First-principles data

With PET-OMat, harmonic (on a structure that the potential relaxed and DFT didn't), we obtain for La8Ni4Al4I3 (P-6m2) a lowest Γ-point optical phonon frequency from a machine-learned potential (negative if imaginary) of 41 1/cm, a highest Γ-point phonon frequency without LO-TO splitting (machine-learning potential) of 368 1/cm, a phonon ω_min over cell-doubling q (ML potential, < 0 if imaginary) of 23 1/cm, a MLIP minimum phonon frequency ω_min (negative if imaginary, otherwise 0) of 0 1/cm, a highest phonon frequency from a machine-learned interatomic potential of 373 1/cm and an average phonon frequency from a machine-learning interatomic potential of 124 1/cm.
Calculations on RbFe2Te3 (Cmcm) with PET-OMat, harmonic, on a structure that the potential relaxed and DFT didn't yield a lowest Γ-point optical phonon frequency from a machine-learned potential (negative if imaginary) of 25 1/cm, a highest Γ-point phonon frequency without LO-TO splitting (machine-learning potential) of 262 1/cm, a phonon ω_min over cell-doubling q (ML potential, < 0 if imaginary) of 14 1/cm, a MLIP minimum phonon frequency ω_min (negative if imaginary, otherwise 0) of 0 1/cm, a highest phonon frequency from a machine-learned interatomic potential of 263 1/cm and an average phonon frequency from a machine-learning interatomic potential of 111 1/cm.
Calculations on tetragonal RbCrF3 perovskite (element: Cr) with PET-OMat, harmonic (on a structure that the potential relaxed and DFT didn't) yield a lowest Γ-point optical phonon frequency from a machine-learned potential (negative if imaginary) of 42 1/cm, a highest Γ-point phonon frequency without LO-TO splitting (machine-learning potential) of 471 1/cm, a phonon ω_min over cell-doubling q (ML potential, < 0 if imaginary) of 50 1/cm, a MLIP minimum phonon frequency ω_min (negative if imaginary, otherwise 0) of 0 1/cm, a highest phonon frequency from a machine-learned interatomic potential of 503 1/cm and an average phonon frequency from a machine-learning interatomic potential of 193 1/cm.
Calculations on Gd6PdGa3 (Immm) with a learned potential, harmonic, on a structure that the potential relaxed and DFT didn't yield a lowest Γ-point optical phonon frequency from a machine-learned potential (negative if imaginary) of 37 1/cm, a highest Γ-point phonon frequency without LO-TO splitting (machine-learning potential) of 188 1/cm, a phonon ω_min over cell-doubling q (ML potential, < 0 if imaginary) of 18 1/cm, a MLIP minimum phonon frequency ω_min (negative if imaginary, otherwise 0) of 0 1/cm, a highest phonon frequency from a machine-learned interatomic potential of 189 1/cm and an average phonon frequency from a machine-learning interatomic potential of 97 1/cm.
Calculations on Be2AlF7 (C2/m) with a learned potential, harmonic, on a structure that the potential relaxed and DFT didn't yield a lowest Γ-point optical phonon frequency from a machine-learned potential (negative if imaginary) of 31 1/cm, a highest Γ-point phonon frequency without LO-TO splitting (machine-learning potential) of 920 1/cm, a phonon ω_min over cell-doubling q (ML potential, < 0 if imaginary) of 36 1/cm, a MLIP minimum phonon frequency ω_min (negative if imaginary, otherwise 0) of 0 1/cm, a highest phonon frequency from a machine-learned interatomic potential of 958 1/cm and an average phonon frequency from a machine-learning interatomic potential of 443 1/cm.
With PET-MAD, harmonic (on a structure that the potential relaxed and DFT didn't), we obtain for K2ZnTe2 (I4/mmm) a lowest Γ-point optical phonon frequency from a machine-learned potential (negative if imaginary) of 37 1/cm, a highest Γ-point phonon frequency without LO-TO splitting (machine-learning potential) of 312 1/cm, a phonon ω_min over cell-doubling q (ML potential, < 0 if imaginary) of 15 1/cm, a MLIP minimum phonon frequency ω_min (negative if imaginary, otherwise 0) of 0 1/cm, a highest phonon frequency from a machine-learned interatomic potential of 333 1/cm and an average phonon frequency from a machine-learning interatomic potential of 95 1/cm.
Calculations on NbNi5Te2 (I4/mmm) (element: Ni) with PET-MAD, harmonic (on a structure that the potential relaxed and DFT didn't) yield a lowest Γ-point optical phonon frequency from a machine-learned potential (negative if imaginary) of 71 1/cm, a highest Γ-point phonon frequency without LO-TO splitting (machine-learning potential) of 265 1/cm, a phonon ω_min over cell-doubling q (ML potential, < 0 if imaginary) of 23 1/cm, a MLIP minimum phonon frequency ω_min (negative if imaginary, otherwise 0) of 0 1/cm, a highest phonon frequency from a machine-learned interatomic potential of 284 1/cm and an average phonon frequency from a machine-learning interatomic potential of 174 1/cm.
Calculations on SnNb3S6 (R-3m) with PET-OMat, harmonic (on a structure that the potential relaxed and DFT didn't) yield a lowest Γ-point optical phonon frequency from a machine-learned potential (negative if imaginary) of 10 1/cm, a highest Γ-point phonon frequency without LO-TO splitting (machine-learning potential) of 395 1/cm, a phonon ω_min over cell-doubling q (ML potential, < 0 if imaginary) of 6 1/cm, a MLIP minimum phonon frequency ω_min (negative if imaginary, otherwise 0) of 0 1/cm, a highest phonon frequency from a machine-learned interatomic potential of 396 1/cm and an average phonon frequency from a machine-learning interatomic potential of 219 1/cm.
With a learned potential, harmonic, on a structure that the potential relaxed and DFT didn't, we obtain for Cs3Ag3C16Cl6 (Pm) a lowest Γ-point optical phonon frequency from a machine-learned potential (negative if imaginary) of -14 1/cm, a highest Γ-point phonon frequency without LO-TO splitting (machine-learning potential) of 1575 1/cm, a phonon ω_min over cell-doubling q (ML potential, < 0 if imaginary) of -52 1/cm, a MLIP minimum phonon frequency ω_min (negative if imaginary, otherwise 0) of -52 1/cm and a highest phonon frequency from a machine-learned interatomic potential of 1625 1/cm.
Calculations on Gd4O5Se (P-3m1) with a learned potential, harmonic, on a structure that the potential relaxed and DFT didn't yield a lowest Γ-point optical phonon frequency from a machine-learned potential (negative if imaginary) of 66 1/cm, a highest Γ-point phonon frequency without LO-TO splitting (machine-learning potential) of 509 1/cm, a phonon ω_min over cell-doubling q (ML potential, < 0 if imaginary) of 40 1/cm, a MLIP minimum phonon frequency ω_min (negative if imaginary, otherwise 0) of 0 1/cm, a highest phonon frequency from a machine-learned interatomic potential of 552 1/cm and an average phonon frequency from a machine-learning interatomic potential of 264 1/cm.
With PET-OMat, harmonic (on a structure that the potential relaxed and DFT didn't), we obtain for Mn2Pt5Zn (P4/mmm) a lowest Γ-point optical phonon frequency from a machine-learned potential (negative if imaginary) of 44 1/cm, a highest Γ-point phonon frequency without LO-TO splitting (machine-learning potential) of 245 1/cm, a phonon ω_min over cell-doubling q (ML potential, < 0 if imaginary) of 24 1/cm, a MLIP minimum phonon frequency ω_min (negative if imaginary, otherwise 0) of 0 1/cm, a highest phonon frequency from a machine-learned interatomic potential of 264 1/cm and an average phonon frequency from a machine-learning interatomic potential of 134 1/cm.
Calculations on Li2SiN2 (I-42d) with a learned potential, harmonic, on a structure that the potential relaxed and DFT didn't yield a lowest Γ-point optical phonon frequency from a machine-learned potential (negative if imaginary) of 210 1/cm, a highest Γ-point phonon frequency without LO-TO splitting (machine-learning potential) of 950 1/cm, a phonon ω_min over cell-doubling q (ML potential, < 0 if imaginary) of 122 1/cm, a MLIP minimum phonon frequency ω_min (negative if imaginary, otherwise 0) of 0 1/cm, a highest phonon frequency from a machine-learned interatomic potential of 1057 1/cm and an average phonon frequency from a machine-learning interatomic potential of 516 1/cm.
Calculations on KBe4AsSe3 (Amm2) (element: Be) with PET-MAD, harmonic (on a structure that the potential relaxed and DFT didn't) yield a lowest Γ-point optical phonon frequency from a machine-learned potential (negative if imaginary) of 72 1/cm, a highest Γ-point phonon frequency without LO-TO splitting (machine-learning potential) of 615 1/cm, a phonon ω_min over cell-doubling q (ML potential, < 0 if imaginary) of -54 1/cm, a MLIP minimum phonon frequency ω_min (negative if imaginary, otherwise 0) of -54 1/cm and a highest phonon frequency from a machine-learned interatomic potential of 616 1/cm.
Calculations on sulfur(IV) chloride (I-43m) with a learned potential, harmonic, on a structure that the potential relaxed and DFT didn't yield a lowest Γ-point optical phonon frequency from a machine-learned potential (negative if imaginary) of 51 1/cm, a highest Γ-point phonon frequency without LO-TO splitting (machine-learning potential) of 456 1/cm, a phonon ω_min over cell-doubling q (ML potential, < 0 if imaginary) of 18 1/cm, a MLIP minimum phonon frequency ω_min (negative if imaginary, otherwise 0) of 0 1/cm, a highest phonon frequency from a machine-learned interatomic potential of 490 1/cm and an average phonon frequency from a machine-learning interatomic potential of 194 1/cm.
Calculations on Th3Ir3Pd2 (Cmcm) with PET-MAD, harmonic (on a structure that the potential relaxed and DFT didn't) yield a lowest Γ-point optical phonon frequency from a machine-learned potential (negative if imaginary) of 20 1/cm, a highest Γ-point phonon frequency without LO-TO splitting (machine-learning potential) of 164 1/cm, a phonon ω_min over cell-doubling q (ML potential, < 0 if imaginary) of 8 1/cm, a MLIP minimum phonon frequency ω_min (negative if imaginary, otherwise 0) of 0 1/cm, a highest phonon frequency from a machine-learned interatomic potential of 184 1/cm and an average phonon frequency from a machine-learning interatomic potential of 100 1/cm.
Calculations on Mg3Zr2N3 (I4/mmm) with PET-MAD, harmonic (on a structure that the potential relaxed and DFT didn't) yield a lowest Γ-point optical phonon frequency from a machine-learned potential (negative if imaginary) of 120 1/cm, a highest Γ-point phonon frequency without LO-TO splitting (machine-learning potential) of 582 1/cm, a phonon ω_min over cell-doubling q (ML potential, < 0 if imaginary) of 54 1/cm, a MLIP minimum phonon frequency ω_min (negative if imaginary, otherwise 0) of 0 1/cm, a highest phonon frequency from a machine-learned interatomic potential of 623 1/cm and an average phonon frequency from a machine-learning interatomic potential of 310 1/cm.
Measurements on CaSO4 (Cmcm) find a highest zone-centre phonon of 1160 cm⁻¹ (Raman). With a learned potential, harmonic, on a structure that the potential relaxed and DFT didn't, we obtain for anhydrous calcium sulfate (I41/amd) a lowest Γ-point optical phonon frequency from a machine-learned potential (negative if imaginary) of 87 1/cm, a highest Γ-point phonon frequency without LO-TO splitting (machine-learning potential) of 1177 1/cm, a phonon ω_min over cell-doubling q (ML potential, < 0 if imaginary) of 61 1/cm, a MLIP minimum phonon frequency ω_min (negative if imaginary, otherwise 0) of 0 1/cm, a highest phonon frequency from a machine-learned interatomic potential of 1287 1/cm and an average phonon frequency from a machine-learning interatomic potential of 509 1/cm.
Calculations on Ba2LaBiO6 (Fm-3m) with PET-MAD, harmonic (on a structure that the potential relaxed and DFT didn't) yield a lowest Γ-point optical phonon frequency from a machine-learned potential (negative if imaginary) of -150 1/cm, a highest Γ-point phonon frequency without LO-TO splitting (machine-learning potential) of 685 1/cm, a phonon ω_min over cell-doubling q (ML potential, < 0 if imaginary) of -134 1/cm, a MLIP minimum phonon frequency ω_min (negative if imaginary, otherwise 0) of -150 1/cm, a highest phonon frequency from a machine-learned interatomic potential of 696 1/cm and an octahedral tilt mode frequency (machine-learned potential, negative if imaginary) of -150 1/cm.
With PET-MAD, harmonic (on a structure that the potential relaxed and DFT didn't), we obtain for Cs2Ag2La2BrCl9 (C2) (element: Ag) a lowest Γ-point optical phonon frequency from a machine-learned potential (negative if imaginary) of 18 1/cm, a highest Γ-point phonon frequency without LO-TO splitting (machine-learning potential) of 250 1/cm, a phonon ω_min over cell-doubling q (ML potential, < 0 if imaginary) of 13 1/cm, a MLIP minimum phonon frequency ω_min (negative if imaginary, otherwise 0) of 0 1/cm, a highest phonon frequency from a machine-learned interatomic potential of 255 1/cm and an average phonon frequency from a machine-learning interatomic potential of 113 1/cm.
Calculations on Mg5CdS6 (P31m) with a learned potential, harmonic, on a structure that the potential relaxed and DFT didn't yield a lowest Γ-point optical phonon frequency from a machine-learned potential (negative if imaginary) of 75 1/cm, a highest Γ-point phonon frequency without LO-TO splitting (machine-learning potential) of 358 1/cm, a phonon ω_min over cell-doubling q (ML potential, < 0 if imaginary) of 50 1/cm, a MLIP minimum phonon frequency ω_min (negative if imaginary, otherwise 0) of 0 1/cm, a highest phonon frequency from a machine-learned interatomic potential of 435 1/cm and an average phonon frequency from a machine-learning interatomic potential of 241 1/cm.
Calculations on NbNS (R-3m) with PET-MAD, harmonic (on a structure that the potential relaxed and DFT didn't) yield a lowest Γ-point optical phonon frequency from a machine-learned potential (negative if imaginary) of 103 1/cm, a highest Γ-point phonon frequency without LO-TO splitting (machine-learning potential) of 587 1/cm, a phonon ω_min over cell-doubling q (ML potential, < 0 if imaginary) of 15 1/cm, a MLIP minimum phonon frequency ω_min (negative if imaginary, otherwise 0) of 0 1/cm, a highest phonon frequency from a machine-learned interatomic potential of 648 1/cm and an average phonon frequency from a machine-learning interatomic potential of 326 1/cm.
Calculations on Tl2AuSbSe4 (I-42m) with a learned potential, harmonic, on a structure that the potential relaxed and DFT didn't yield a lowest Γ-point optical phonon frequency from a machine-learned potential (negative if imaginary) of -13 1/cm, a highest Γ-point phonon frequency without LO-TO splitting (machine-learning potential) of 251 1/cm, a phonon ω_min over cell-doubling q (ML potential, < 0 if imaginary) of -17 1/cm, a MLIP minimum phonon frequency ω_min (negative if imaginary, otherwise 0) of -17 1/cm and a highest phonon frequency from a machine-learned interatomic potential of 260 1/cm.
Calculations on argentous fluoride (C2/c) with PET-MAD, harmonic (on a structure that the potential relaxed and DFT didn't) yield a lowest Γ-point optical phonon frequency from a machine-learned potential (negative if imaginary) of 52 1/cm, a highest Γ-point phonon frequency without LO-TO splitting (machine-learning potential) of 261 1/cm, a phonon ω_min over cell-doubling q (ML potential, < 0 if imaginary) of 25 1/cm, a MLIP minimum phonon frequency ω_min (negative if imaginary, otherwise 0) of 0 1/cm, a highest phonon frequency from a machine-learned interatomic potential of 323 1/cm and an average phonon frequency from a machine-learning interatomic potential of 143 1/cm.
With PET-MAD, harmonic (on a structure that the potential relaxed and DFT didn't), we obtain for Ba3Si2O7 (C2/m) a lowest Γ-point optical phonon frequency from a machine-learned potential (negative if imaginary) of -32 1/cm, a highest Γ-point phonon frequency without LO-TO splitting (machine-learning potential) of 975 1/cm, a phonon ω_min over cell-doubling q (ML potential, < 0 if imaginary) of -14 1/cm, a MLIP minimum phonon frequency ω_min (negative if imaginary, otherwise 0) of -32 1/cm and a highest phonon frequency from a machine-learned interatomic potential of 1007 1/cm.
Calculations on Li2CdSiS4 (Pmn21) with a learned potential, harmonic, on a structure that the potential relaxed and DFT didn't yield a lowest Γ-point optical phonon frequency from a machine-learned potential (negative if imaginary) of 53 1/cm, a highest Γ-point phonon frequency without LO-TO splitting (machine-learning potential) of 557 1/cm, a phonon ω_min over cell-doubling q (ML potential, < 0 if imaginary) of 36 1/cm, a MLIP minimum phonon frequency ω_min (negative if imaginary, otherwise 0) of 0 1/cm, a highest phonon frequency from a machine-learned interatomic potential of 583 1/cm and an average phonon frequency from a machine-learning interatomic potential of 279 1/cm.
Calculations on MoTc2Ga2Ge4 (I4mm) with PET-MAD, harmonic (on a structure that the potential relaxed and DFT didn't) yield a lowest Γ-point optical phonon frequency from a machine-learned potential (negative if imaginary) of 91 1/cm, a highest Γ-point phonon frequency without LO-TO splitting (machine-learning potential) of 264 1/cm, a phonon ω_min over cell-doubling q (ML potential, < 0 if imaginary) of 49 1/cm, a MLIP minimum phonon frequency ω_min (negative if imaginary, otherwise 0) of 0 1/cm, a highest phonon frequency from a machine-learned interatomic potential of 276 1/cm and an average phonon frequency from a machine-learning interatomic potential of 178 1/cm.
Calculations on Y13Rh4Sb9Te4 (R3) with a learned potential, harmonic, on a structure that the potential relaxed and DFT didn't yield a lowest Γ-point optical phonon frequency from a machine-learned potential (negative if imaginary) of 60 1/cm, a highest Γ-point phonon frequency without LO-TO splitting (machine-learning potential) of 211 1/cm, a phonon ω_min over cell-doubling q (ML potential, < 0 if imaginary) of 36 1/cm, a MLIP minimum phonon frequency ω_min (negative if imaginary, otherwise 0) of 0 1/cm, a highest phonon frequency from a machine-learned interatomic potential of 213 1/cm and an average phonon frequency from a machine-learning interatomic potential of 129 1/cm.
Calculations on KNa5Nb2O8 (Pm) with PET-MAD, harmonic (on a structure that the potential relaxed and DFT didn't) yield a lowest Γ-point optical phonon frequency from a machine-learned potential (negative if imaginary) of 76 1/cm, a highest Γ-point phonon frequency without LO-TO splitting (machine-learning potential) of 801 1/cm, a phonon ω_min over cell-doubling q (ML potential, < 0 if imaginary) of 44 1/cm, a MLIP minimum phonon frequency ω_min (negative if imaginary, otherwise 0) of 0 1/cm, a highest phonon frequency from a machine-learned interatomic potential of 812 1/cm and an average phonon frequency from a machine-learning interatomic potential of 303 1/cm.
Calculations on perovskite CdVO3 (Pnma) with a learned potential, harmonic, on a structure that the potential relaxed and DFT didn't yield a lowest Γ-point optical phonon frequency from a machine-learned potential (negative if imaginary) of 76 1/cm, a highest Γ-point phonon frequency without LO-TO splitting (machine-learning potential) of 782 1/cm, a phonon ω_min over cell-doubling q (ML potential, < 0 if imaginary) of 73 1/cm, a MLIP minimum phonon frequency ω_min (negative if imaginary, otherwise 0) of 0 1/cm, a highest phonon frequency from a machine-learned interatomic potential of 782 1/cm and an average phonon frequency from a machine-learning interatomic potential of 334 1/cm.
With PET-MAD, harmonic (on a structure that the potential relaxed and DFT didn't), we obtain for Nb2I7Cl (Cc) a lowest Γ-point optical phonon frequency from a machine-learned potential (negative if imaginary) of 9 1/cm, a highest Γ-point phonon frequency without LO-TO splitting (machine-learning potential) of 347 1/cm, a phonon ω_min over cell-doubling q (ML potential, < 0 if imaginary) of 6 1/cm, a MLIP minimum phonon frequency ω_min (negative if imaginary, otherwise 0) of 0 1/cm, a highest phonon frequency from a machine-learned interatomic potential of 347 1/cm and an average phonon frequency from a machine-learning interatomic potential of 109 1/cm.
With a learned potential, harmonic, on a structure that the potential relaxed and DFT didn't, we obtain for Sr2NdZn5 (Cmcm) a lowest Γ-point optical phonon frequency from a machine-learned potential (negative if imaginary) of 20 1/cm, a highest Γ-point phonon frequency without LO-TO splitting (machine-learning potential) of 169 1/cm, a phonon ω_min over cell-doubling q (ML potential, < 0 if imaginary) of 16 1/cm, a MLIP minimum phonon frequency ω_min (negative if imaginary, otherwise 0) of 0 1/cm, a highest phonon frequency from a machine-learned interatomic potential of 177 1/cm and an average phonon frequency from a machine-learning interatomic potential of 103 1/cm.
Calculations on Ti3P (Pnma) with PET-MAD, harmonic (on a structure that the potential relaxed and DFT didn't) yield a lowest Γ-point optical phonon frequency from a machine-learned potential (negative if imaginary) of 125 1/cm, a highest Γ-point phonon frequency without LO-TO splitting (machine-learning potential) of 408 1/cm, a phonon ω_min over cell-doubling q (ML potential, < 0 if imaginary) of 91 1/cm, a MLIP minimum phonon frequency ω_min (negative if imaginary, otherwise 0) of 0 1/cm, a highest phonon frequency from a machine-learned interatomic potential of 414 1/cm and an average phonon frequency from a machine-learning interatomic potential of 247 1/cm.